ordered GaAl0.5In0.5O3 (R3), at a pressure of 2 GPa by PET-MAD-S 1.6 (machine-learned potential) -> atomic volume 9.9 Å³ per atom
GaAl3N4 (Pm) by PBEsol -> atomic volume 10.7 Å³ per atom
C5Si (P3m1), under biaxial strain of +0.75% in the (0001) plane by Tersoff (force field) (remark: doubtful: it relaxed to a cell whose proportions differ from the given one's by over 8%) -> atomic volume 8.5 Å³ per atom
Ga3PAsSb (Imm2) by MACE-MPA-0 (machine-learned potential) -> atomic volume 24.6 Å³ per atom
ScAgBr4 (P2/m) by PET-MAD-S 1.6+D3(BJ) (machine-learned potential) -> atomic volume 28.3 Å³ per atom
B27 SiTi, -3% axial strain in the [100] direction by LDA -> atomic volume 14.0 Å³ per atom
L11 CuNi (R-3m), at a pressure of 4.5 GPa by PBE -> atomic volume 11.1 Å³ per atom
cubic BaSnO3 (Pm-3m) by CHGNet 0.3.0 (machine-learned potential) -> atomic volume 14.7 Å³ per atom [experiment: volume = 13.87 Å³/atom (diffraction)]
Pb3CoTa2O9 (Cmm2) by PBE+U -> atomic volume 13.8 Å³ per atom
ordered BaZr0.5Ti0.5O3 (Amm2) by PBEsol -> atomic volume 13.9 Å³ per atom
InCuO (Cmme), at 10 GPa by SevenNet-l3i5 (machine-learned potential) -> atomic volume 13.6 Å³ per atom
dhcp Al, starting from the P63/mmc structure by PBE -> atomic volume 16.6 Å³ per atom [experiment: Al (Fm-3m): volume = 16.60 Å³/atom (diffraction)]
ordered Sc0.5Al0.5N (P3m1) by r²SCAN -> atomic volume 12.4 Å³ per atom
Cd3GaC (cadmium gallium carbide) (Pm-3m) by r²SCAN -> atomic volume 19.6 Å³ per atom
ZrTiO4 (Pmn21), -0.8% biaxial strain in the (010) plane by PBEsol -> atomic volume 18.6 Å³ per atom
Au-Cu-Sn compound AuCu3Sn4 (C2/m) by PET-OMAD-S (machine-learned potential) -> atomic volume 19.3 Å³ per atom
LaYScAlO6 (I-4) by SevenNet-l3i5 (machine-learned potential) -> atomic volume 11.9 Å³ per atom
Cd3Ga2SnO8 (cadmium gallium tin oxide) (Cm), under biaxial strain of -1% in the (100) plane by PBE -> atomic volume 13.2 Å³ per atom
AuGaCl4 (C2/m), at 2 GPa by PBE+D3(BJ) -> atomic volume 22.2 Å³ per atom
ordered Sn1.5Ge1.5N4 (Pm), under biaxial strain of -1% in the (001) plane by PET-OMat-S+D3(BJ) (machine-learned potential) -> atomic volume 14.1 Å³ per atom
YRu2P2 (yttrium ruthenium phosphide) (I4/mmm), -2% axial strain in the [001] direction by r²SCAN+SOC -> atomic volume 15.4 Å³ per atom
NaCrN2 (I-42d), +0.8% biaxial strain in the (001) plane by SevenNet-l3i5 (machine-learned potential) -> atomic volume 13.6 Å³ per atom
GaAl2As3 (gallium aluminum arsenide) (P3m1) by PET-MAD-S 1.6+D3(BJ) (machine-learned potential) -> atomic volume 22.5 Å³ per atom
Ta-Fe-Bi compound Ta5FeBi3 (P63/mcm) by PBE -> atomic volume 19.9 Å³ per atom